First-principles data

Calculations on Ruddlesden–Popper Cd2Cs3Cl7 with r2SCAN+rVV10 yield a V/N of 31 Å³ per atom. With SOGGA, we obtain for AlZn2Hg3 in Cmmm (remark: doubtful: it relaxed to a cell whose proportions differ from the given one's by over 8%) a V/N of 19 Å³ per atom. Calculations on W5TiSb2 in P-4m2 with optB86b-vdW yield a V/N of 17 Å³ per atom. Calculations on SrMoO4 in P4/nbm with PBEsol yield a V/N of 14 Å³ per atom. In experiments on SrMoO4 (I41/a), the volume is 14.55 Å³/atom (diffraction). Calculations on Zr2S in P-3m1 with LDA yield a V/N of 19 Å³ per atom. With rev-vdW-DF2, we obtain for Hf2Ge in I4/mcm a V/N of 19 Å³ per atom. Calculations on MoWTaAg in Pmmm with PBEsol yield a V/N of 16 Å³ per atom. Calculations on InCu2TlCl6 in R-3 (at 1 GPa) with PET-OMat-S (machine-learned potential) yield a V/N of 27 Å³ per atom. With rVV10, we obtain for solid hydrogen peroxide (HO) in P41212 a V/N of 8 Å³ per atom. Measurements on it find a volume of 8.24 Å³/atom (diffraction). With r²SCAN, we obtain for Cs3RbPd2Te4 in C2 a V/N of 38 Å³ per atom. Calculations on InAl6N7 in R3m (+1% uniaxial strain along [0001]) with r²SCAN yield a V/N of 11 Å³ per atom. Calculations on VCu2RbS4 in Ama2 with HSE06 yield a V/N of 24 Å³ per atom. In experiments on it, the volume is 22.71 Å³/atom (293 K, diffraction).